Computed values

Zn3AsBr2Cl in Pm / r²SCAN / cell volume per atom 27 Å³ per atom
AgCdSbO4 in I-4 / r²SCAN (remark: doubtful: two programs disagree under PBEsol) / cell volume per atom 18 Å³ per atom
K-In-Pb-Sn compound K2In2PbSn in P4mm / r²SCAN / cell volume per atom 34 Å³ per atom
CaYSe2 in P4/mmm / r²SCAN / cell volume per atom 25 Å³ per atom
C3BrN in P21/m / vdW-DF3-opt1 (remark: doubtful: it relaxed to a cell whose proportions differ from the given one's by over 8%) / cell volume per atom 18 Å³ per atom
rubidium calcium thorium oxide Rb2CaThO4 in P2/m, ε_biax = +1.2% in the (010) plane / PET-OMat-S (machine-learned potential) / cell volume per atom 19 Å³ per atom
CsRb4AgO2Te in P4/mmm / GAM / cell volume per atom 38 Å³ per atom
sodium silver chloride NaAg2Cl3 in I4/mmm / HSEsol / cell volume per atom 21 Å³ per atom
chalcopyrite copper aluminum sulfide, under 8 GPa / PET-MAD-S 1.6 (machine-learned potential) / cell volume per atom 17 Å³ per atom; vs lab value: CuAlS2 (I-42d) at ambient pressure: volume = 18.38 Å³/atom (diffraction)
strontium zinc oxide in R-3m / PBEsol+U / cell volume per atom 18 Å³ per atom; vs lab value: SrZnO2 (Pnma): volume = 13.90 Å³/atom (diffraction)
Cd4ZnSSe4 in R3m / GGA-PBEsol / cell volume per atom 26 Å³ per atom
Ga3NP2 in P63mc / r²SCAN / cell volume per atom 17 Å³ per atom
sodium lanthanum indium chloride NaLaIn2Cl6 in R3 / r²SCAN0+SOC / cell volume per atom 32 Å³ per atom
manganese monoxide in Cmc21 / r²SCAN / cell volume per atom 13 Å³ per atom; vs lab value: MnO (Fm-3m): volume = 10.96 Å³/atom (diffraction)
barium silicofluoride in R-3m, uniaxial [0001] strain of +1% / HISS / cell volume per atom 13 Å³ per atom; vs lab value: unstrained BaSiF6 (R-3m): volume = 13.08 Å³/atom (diffraction)
stannite Ag2ZnSnTe4 / MS-PBEl / cell volume per atom 32 Å³ per atom